DFT results

Mg2PBr (R3m, #160)
functional: RPBE
remark: doubtful: it includes the strain energy of another functional's geometry
ΔHf: -0.74 eV/atom

TiNb2N3 (I4/mmm)
functional: rSCAN
ΔHf: -1.46 eV/atom

Hf3VO8 (Pmm2, #25)
functional: DFT-LDA
volume per atom: 10.1 Å³ per atom

Na8IrPtO8 (P4/m, #83)
functional: GGA-PBEsol
remark: doubtful: a missing or small moment may come from starting with too little spin, or none
near-Fermi-level density of states (DOS, window half-width ≈ 0.4 eV): 0.766 states/eV per atom

Hf3Nb2O10 (I4/mmm), +1.2% biaxial strain in the (001) plane
functional: r2SCAN meta-GGA
calculated E_gap: 0.00 eV

Sn2Si6C5Ge3 (P3m1)
functional: GFN1-xTB (tight binding)
calculated E_gap: 0.00 eV

antifluorite lithium oxide, (111)-plane biaxial strain: +2%
functional: LAK
remark: doubtful
lowest zone-centre optic mode frequency (negative when imaginary): 448.9 cm⁻¹

V3Co2NiSi3 (P3m1, #156), +1.6% uniaxial deformation along [1-100]
functional: GGA-PBEsol
near-Fermi-level density of states (DOS, window half-width ≈ 0.2 eV): 0.525 states/eV per atom
degree of spin polarisation around EF: 24.73 %
largest atomic spin magnetic moment: 0.444 μ_B

SnSi5 (P3m1, #156), +1.2% shear, axes [0001] and [11-20]
functional: HSE06 hybrid DFT
calculated E_gap: 0.53 eV

briartite (Cu2FeGeS4), -0.8% uniaxial deformation along [001]
functional: SevenNet-0 (machine-learned potential)
remark: not the ground state
volume per atom: 18.7 Å³ per atom
measured: unstrained Cu2FeGeS4 (I-42m): volume 18.63 Å³/atom (diffraction)

Hf2ZrTiO8 (P-4m2, #115)
functional: HSE06 hybrid DFT
calculated E_gap: 3.74 eV

Sb2CoNiO6 (P4mm, #99)
functional: BLYP
magnetic moment per atom: 0.11 μ_B/atom

10H-zinc sulphide (P63mc, #186), (0001)-plane biaxial strain: +0.8%
functional: Stillinger-Weber (force field)
volume per atom: 19.9 Å³ per atom
measured: unstrained ZnS (10-layer polytype, P63mc): volume 19.76 Å³/atom (diffraction)

MgZnO2 (P4mm), +1.5% uniaxial strain along [001], other dimensions held
functional: vdW-DF-cx
calculated direct gap Eg,dir: 2.863 eV
measured: MgZnO2 (alloy, P63mc): band gap 4.5 eV (film)

Cs2Ca2Cl3Br3 (Pmm2, #25)
functional: r2SCAN meta-GGA
remark: doubtful
hole conductivity effective mass (directional harmonic mean): 1.465 m_e

HfSiSe4 (P-4m2, #115)
functional: SevenNet-0 (machine-learned potential)
volume per atom: 22.5 Å³ per atom

LiAg2Ge (Fm-3m, #225), at the lattice parameters of LiAg2In
functional: r2SCAN meta-GGA
near-Fermi-level density of states (DOS, window half-width ≈ 0.2 eV): 0.257 states/eV per atom
mean Fermi velocity ⟨vF⟩: 9.859 10⁵ m/s

As3Sb (Pm, #6), under 1 GPa
functional: GGA-PBEsol
length of lattice vector a: 4.114 angstrom
lattice constant b: 3.905 angstrom
lattice parameter c: 5.699 angstrom
density: 6.301 g/cc
mean distance to the closest neighbouring atom: 2.574 angstrom
smallest first-neighbour distance of arsenic: 2.515 angstrom

RuCd2Al (Pm, #6)
functional: GGA-PBE
near-Fermi-level density of states (DOS, window half-width ≈ 0.2 eV): 0.686 states/eV per atom

MnFePtNi5 (Immm, #71)
functional: GGA-PBEsol
distance from Ni to its farthest first-shell neighbor: 2.532 angstrom

layered perovskite KLaTiO4
functional: r2SCAN meta-GGA
volume per atom: 14.2 Å³ per atom
measured: volume 14.20 Å³/atom (298 K, diffraction)

Ti4Mo2CN (P-3m1, #164), under 8 GPa
functional: r2SCAN meta-GGA
near-Fermi-level density of states (DOS, window half-width ≈ 0.2 eV): 0.783 states/eV per atom

Pb2CO3Br2 (P4/mbm, #127), under 5 GPa
functional: r2SCAN meta-GGA
hole conductivity effective mass (directional harmonic mean): 0.718 m_e

Mg2HgS2Se (P3m1)
functional: GGA-PBEsol
me*: 0.11 m_e

ScYAl2O6 (P-3m1, #164)
functional: GGA-PBE
calculated direct gap Eg,dir: 4.332 eV

GdNi2Ga3 (Cmcm, #63)
functional: PBE+U
ΔHf: -0.53 eV/atom

Ge2Si (P3m1)
functional: PET-OMat-S (machine-learned potential)
compression modulus: 67 GPa

VWN2 (Pmm2, #25), -0.8% uniaxial deformation along [001]
functional: PBE+rVV10L
calculated E_gap: 0.00 eV

ordered Sc0.25Al0.75N (Pm-3m, #221), under 4 GPa
functional: GGA-PBE
lowest zone-centre optic mode frequency (negative when imaginary): 255.0 cm⁻¹
average ε∞: 6.552
direction-averaged n(0): 2.560
ne − no: 0.000

RuTi (Pm-3m)
functional: DFT-LDA
compression modulus: 248 GPa

Cd2VAsO7 (C2/m, #12), C2/m atomic arrangement with 100% mixed pairs
functional: PBE0
calculated E_gap: 5.08 eV

Na2CrV2O8 (Pba2, #32)
functional: PBE+U
volume per atom: 16.3 Å³ per atom